[DFT (LDA)] Zr2S (space group P63/mmc), -1.5% uniaxial strain along [0001]: V/N = 19 Å^3/atom
[DFT (PBEsol)] HgMg₃S₄ (space group R3m, rhombohedral): V/N = 23 Å^3/atom
[BEEF-vdW] CaHfNb₂B₈ (space group Immm, orthorhombic): V/N = 10 Å^3/atom
[DFT (PBEsol)] CdInSbSe (space group R3m, rhombohedral): V/N = 32 Å^3/atom
[DFT (r2SCAN)] Al₃Rh₃Ni₂PdZn₃ (space group Imm2, orthorhombic): V/N = 13 Å^3/atom
[MACE-MPA-0 (machine-learned potential)] CdMnTe2 (space group Pmm2) (remark: not the ground state): V/N = 35 Å^3/atom
[SOGGA11] Hf₃SnO₈ (space group P2, monoclinic): V/N = 12 Å^3/atom
[HSE12s] Pd₆In₃Mg₂Ga (space group Cmmm, orthorhombic): V/N = 16 Å^3/atom
[DFT (PBEsol)] ScRhGa (space group P-6m2, hexagonal): V/N = 16 Å^3/atom
[optB88-vdW] O (oxygen) (space group Cmcm, orthorhombic): V/N = 12 Å^3/atom
[DFT (r2SCAN)] MgHgZn₃S₅ (space group R3m, rhombohedral): V/N = 21 Å^3/atom
[vdW-DF2] CuGe₂P₃ (space group Cm, monoclinic): V/N = 22 Å^3/atom
[BEEF-vdW] CdHg₃O₄ (space group Pm, monoclinic), +1% biaxial strain in the (010) plane: V/N = 17 Å^3/atom
[AM05] Heusler TiCu₂Al, -3% uniaxial strain along [110]: V/N = 13 Å^3/atom; vs experimental value: unstrained TiCu2Al (Fm-3m): volume 13.66 Å³/atom (diffraction)
[PET-OMat-S (machine-learned potential)] Hf3NbPd2 (space group P4mm): V/N = 19 Å^3/atom
[DFT (LDA)] Sn₃C (space group P-3m1, trigonal): V/N = 23 Å^3/atom